First-principles data

Within r2SCAN meta-GGA, VSiGe (P3₂12) is found to have a V/N of 13.4 Å³/atom.

Within DFT (PBEsol), MgGe₃S₂Se₂ (R3̄m) is found to have a min. optical phonon freq. at Γ (imag. as negative) of -31.45 cm-1.

BaMgCdGe₂ (F222) was studied in DFT (PBEsol), where its crystal density equals 5.778 g/cm^3, its mean NN distance equals 2.840 Å, its Mg–neighbour distance averaged over the 4 closest atoms equals 2.779 Å and its Cd–neighbour distance averaged over the 4 closest atoms equals 2.779 Å.

In the lab, unstrained ThO2 (Fm-3m) shows a volume of 14.57 Å³/atom (diffraction). Within r2SCAN meta-GGA, cubic ThO₂ (-1.5% [111] uniaxial strain) is found to have a V/N of 14.6 Å³/atom.